Q: What does GGA-PBE give for MgZn4O5 (R3m, No. 160)?
A: The E_f is -1.67 eV/atom.

Task: estimate the r²SCAN+D3(BJ) result for Ga2ScN3 (Cm, No. 8).
Answer: total (electronic + ionic) dielectric constant 11.3

Task: estimate the MACE-MPA-0 (machine-learned potential) result for Sr2AgO4 (I4/mmm, No. 139).
Answer: cell volume per atom 15.1 Å3/atom

Q: What does PET-OMAD-S+D3(BJ) (machine-learned potential) give for Bi2SSeTe (R3m, No. 160)?
A: The cell volume per atom is 27.3 Å3/atom.

Q: What does PBEsol+D3(BJ)+SOC give for a 2D sheet of beta-gallium monoselenide (3 layers)?
A: The calculated band-gap energy is 1.20 eV.
Experimentally, GaSe (P63/mmc) has a band gap of 2.3 eV (film, 3 layers, 77 K, scanning tunnelling spectroscopy).

Q: What does PET-OMAD-S+D3(BJ) (machine-learned potential) give for zirconium(IV) molybdate (P-3m1, No. 164)?
A: The cell volume per atom is 15.8 Å3/atom.
As measured, ZrMo2O8 (C2/c) has a volume of 13.00 Å³/atom (diffraction).

Task: estimate the PBEsol+D3(BJ) result for Ga4Al2As3NP2 (C2, No. 5) (remark: doubtful: it includes the strain energy of another functional's geometry).
Answer: E_f -0.33 eV/atom

Task: estimate the PBE0 result for the (110) surface of rutile MgF2 (P42/mnm) (16.4 Å film).
Answer: calculated band-gap energy 8.94 eV
When bulk MgF2 (P42/mnm) is measured, the band gap is 12.4 eV (reflectance).

Task: estimate the PET-OMat-S (machine-learned potential) result for Ni3In2Bi2 (C2/m).
Answer: E_f -0.03 eV/atom

Task: estimate the HSEsol result for a 2D sheet of Sb4SSe2Te3 (Cm, No. 8) (2 layers).
Answer: calculated band-gap energy 0.39 eV

Task: estimate the GGA-PBEsol result for Nb3Co3Ge2Si (P-62m).
Answer: total magnetic moment per atom 0.16 Bohr magnetons per atom

Task: estimate the DFT-LDA result for a slab model of the (100) surface of dicopper antimonide (about 8 Å thick, with Mn for the outermost Cu).
Answer: D(E) averaged from about 0.2 eV below to about 0.2 eV above E_F 0.882 states/eV per atom, spin polarization near the Fermi level -41.44 % and maximum local spin moment 3.535 Bohr magnetons